formula, space group, system, functional, remark, result, expt.
CsCl-type MgPd, "Pm3̄m, no. 221", -, r2SCAN, -, volume per atom 15.8 A^3/atom, volume = 15.19 Å³/atom (diffraction)
GaAlN2, P3m1, "+2% uniaxial strain along [11-20], other dimensions held", GW (G0W0@PBEsol), -, theoretical band gap E_g 4.11 eV, -
KLaTi2O6, Amm2, -, PBE+U, doubtful, reciprocal of the direction-averaged inverse hole effective mass 1.253 m₀, -
rock-salt InN, "Fm3̄m, no. 225", -, r2SCAN, -, VRH shear modulus G 111.0 GPa; VRH-averaged elastic modulus E 278.5 GPa; elastic constant C11 298.9 GPa; elastic constant C12 134.3 GPa; elastic constant C44 135.6 GPa, -
LaAlSc2O6, P-3m1, -, SevenNet-0 (machine-learned potential), -, lowest Γ-point phonon frequency excluding acoustic modes (imaginary reported as negative) -188.0 1/cm, -
Ge2N2O, Imm2, -3% uniaxial strain along [010], PBE, -, E_strained − E_unstrained 6.019 meV per atom; uniaxial stress (tension positive) -4.395 GPa, -
Mo₂Se₃Te, "P3̄m1, no. 164", -, PBE+D3(BJ), -, reciprocal of the direction-averaged inverse hole effective mass 1.009 m₀; VRH shear modulus G 40.42 GPa; VRH-averaged elastic modulus E 97.03 GPa; energy relative to the P3m1 ordering with 6% unlike pairs 1.619 meV per atom; ν (Hill average) 0.200, -
Sn₂Si₃, "C2/m, no. 12", under +3.6% shear between [001] and [010], HSE06@PBE, -, theoretical band gap E_g 0.62 eV, -
Ni₂ZnNb₂O₈, "C2/c, no. 15", -, r2SCAN, -, largest on-site spin moment 1.650 Bohr magnetons, -
Ag₄Sb₄Se₇S, "R3m, no. 160", -, SevenNet-l3i5 (machine-learned potential), -, volume per atom 23.9 A^3/atom, -
ScGaAl₂O₆, "R3, no. 146", "ordering with R3 symmetry, 50% of pairs unlike", SevenNet-l3i5 (machine-learned potential), -, bulk modulus K 201 GPa, -
BaCaTi2O6, P4/mmm, P4/mmm order with 33% unlike pairs, PBE0, -, theoretical band gap E_g 3.96 eV, -